At the a Pourbaix diagram (r2SCAN, with tabulated energies of ions and oxides) level, Ti4Pd20AgAu11In4 in P2/m, monoclinic (pH: 1) shows a Pourbaix decomposition energy at pH 1 and 0.7 V of 0.67 eV/atom, a mole fraction of constituent elements other than O and H leached or evolved as gas at 0.7 V, pH 1 of 22 % and a volume ratio of oxygen-containing solid products to the parent phase at pH 1 and 0.7 V of 0.0.